Calculated properties

Within PBE+D3, a neutral vacancy on the P sublattice (V_P) in AlPS2Se2 in P-4 (pure-element reservoirs, 24-atom supercell) (remark: doubtful: it includes the strain energy of another functional's geometry) is found to have a formation energy of 3.88 eV.

Within PBE+D3(BJ), CsRbMg2Cl6 in P-6m2 is found to have a volume of 27.7 Å³/atom.

In the lab, GaAs (F-43m) shows an ionisation energy of 5.56 eV ((110) face). Within DFT-LDA, a (110)-oriented surface of SC16 GaAs (d_slab = 12.2 Å) is found to have an ionization energy of 4.80 eV.

MoWCo4 in F-43m was studied in WC, where its density of states within about 0.4 eV of the Fermi level equals 1.508 states/eV per atom, its spin polarisation near the Fermi level equals -16.61 % and its largest spin moment on one atom equals 0.562 μB.

The (11-20) surface of ferroelectric LiNbO3 in R3c (5.2 Å film) was studied in GGA-PBE, where its mean distance to the nearest neighbour equals 1.859 Å, its distance between the film's outermost nuclei equals 4.865 Å and its shortest distance between two atoms equals 1.792 Å.

The (110) surface of Ta2RuCo in P4/mmm (8.5 Å film) was studied in PET-OMat-S (machine-learned potential), where its surface energy equals 2.03 J/m2.

Within GGA-PBE, a (001)-oriented surface of scheelite LaNbO4 (d_slab = 8.8 Å) is found to have a mean distance to the nearest neighbour of 1.962 Å, a distance between the film's outermost nuclei of 7.630 Å and a shortest distance between two atoms of 1.832 Å.

In the lab, undoped AlAs (F-43m) shows a band gap of 2.16 eV. Within GGA-PBEsol, the neutral Li interstitial (Li_i) in B3 AlAs (54 atoms/cell) is found to have a calculated widest gap near the Fermi level of 1.295 eV and a calculated gap between filled and empty levels of 0.000 eV.

AlB2-type YSi2 was studied in GGA-PBEsol, where its density of states within about 0.4 eV of the Fermi level equals 0.521 states/eV per atom.

Within r²SCAN, a neutral Sb vacancy in GeSb2Te4 in R-3m (28-atom cell) is found to have a mean outward shift of the defect site's first shell of neighbours of -0.142 Å and a largest shift of a host atom of 0.260 Å.

A (11-20)-oriented surface of Li2BiNbO6 in R-3 (d_slab = 10.3 Å) was studied in HSE06@PBE, where its calculated band gap equals 2.53 eV.

Ag substituting for Cd in CdP2 in I4122 (12.5% Ag) was studied in r²SCAN, where its lattice constant a equals 7.726 Å, its lattice constant c equals 4.468 Å, its mean distance from the doped site to its 4 nearest neighbours equals 2.563 Å and its change in volume per atom equals -0.879 %.

Within rev-vdW-DF2, a (11-20)-oriented surface of HfN in P63mc (d_slab = 8.6 Å) is found to have a density of states within about 0.2 eV of the Fermi level of 0.328 states/eV per atom.

Within GGA-PBE, WRuN in P4/nmm is found to have a volume of 11.7 Å³/atom.

Ti3SnSe8 in P-3m1 was studied in PBE+D3(BJ), where its volume equals 22.1 Å³/atom.

Within revPBE, the (11-20) surface of GaAlSb2 in R3m (8.8 Å film) is found to have an ionization energy of 4.48 eV.

Cd2I3Cl in R-3m was studied in optB86b-vdW (remark: doubtful: it includes the strain energy of another functional's geometry), where its formation energy equals -0.97 eV/atom.

A (11-20)-oriented surface of Re3N in P-6m2 (d_slab = 8.4 Å) was studied in r²SCAN, where its work function equals 4.82 eV.

Measurements on KCl (Fm-3m) find an ionisation energy of 8.6 eV (slow-electron absorption). A (001)-oriented surface of rock-salt KCl (d_slab = 12.5 Å) was studied in GGA-PBEsol, where its ionization energy equals 6.25 eV.

A (110)-oriented surface of B3 ZnO (d_slab = 8.1 Å) was studied in PBEsol+U (remark: doubtful: it includes the strain energy of another functional's geometry), where its surface energy equals 1.08 J/m2.

A neutral vacancy on the N sublattice (V_N) (site 3 of 4) in Ge3Sn3N8 in C2 (28 atoms/cell) was studied in GGA-PBEsol, where its mean outward shift of the defect site's first shell of neighbours equals -0.086 Å and its largest shift of a host atom equals 0.300 Å.

Within RPBE+D3, a substitutional Ge impurity at the As site (Ge_As) in ilmenite-type LiAsO3 (site fraction 1/8) (remark: doubtful: it includes the strain energy of another functional's geometry) is found to have a substitution energy of 0.80 eV.

An ultrathin sheet of BiSb3Se2Te4 in Pm (1L) was studied in PBE+D3(BJ), where its cleavage energy equals 0.46 J/m2.

SnPbPCl in P2/m was studied in GGA-PBE (remark: doubtful), where its shear modulus (Hill average) equals 19.91 GPa, its Young's modulus (Hill average) equals 51.42 GPa, its Poisson's ratio (Hill average) equals 0.291, its longitudinal speed of sound in a polycrystal equals 3.388 km/s, its transverse speed of sound in a polycrystal equals 1.839 km/s and its elastic Debye temperature equals 202.0 K.

Within GGA-PBE, a (0001) thin film of Rh2S3 (roughly 8 Å in thickness, outermost Rh sites occupied by In) is found to have a mean distance to the nearest neighbour of 2.354 Å, a height between the outermost atoms of 5.622 Å and a distance from a replaced site to the nearest atom of the rest of the film of 2.445 Å.

In the lab, MgSiN2 (Pna21) shows a band gap of 5.6 eV (X-ray emission and absorption). Within GGA-PBEsol, chalcopyrite MgSiN2 is found to have a calculated band gap of 3.36 eV.

Within DFT-LDA, a (001) thin film of NaCl (roughly 14 Å in thickness, outermost Na sites occupied by K) is found to have an ionization energy of 5.42 eV.

Within DFT-LDA, a (010)-oriented surface of VTaNbC3 in Imm2 (d_slab = 6.6 Å) is found to have a calculated band gap of 0.00 eV.

Within r²SCAN, a substitutional Li impurity at the Ni site (Li_Ni) (next to 4 Co, 4 Fe and 4 Ni) in Fe2Co3Ni3 in P-4m2 (doped with 16.7% lithium) is found to have a density of states within about 0.4 eV of the Fermi level of 0.680 states/eV per atom, a spin polarisation near the Fermi level of -61.30 %, a net spin moment of the cell of 25.08 μB and a largest spin moment on one atom of 3.003 μB.

Within EAM (force field), CoPtAgAl in F-43m is found to have a volume of 14.4 Å³/atom.

Within GGA-PBE, a substitutional Cd impurity at the Al site (Cd_Al) in CoCuAl in F-43m (site fraction 1/8) is found to have a lattice constant a of 5.588 Å, a mean distance from the doped site to its 4 nearest neighbours of 2.499 Å and a change in volume per atom of 2.214 %.

A neutral Ga-on-Sb antisite (next to 3 Ga and 1 In) in In2Ga3As3Sb2 in Cm (30-atom cell, from the pure elements) was studied in GGA-PBEsol, where its formation energy equals 1.12 eV.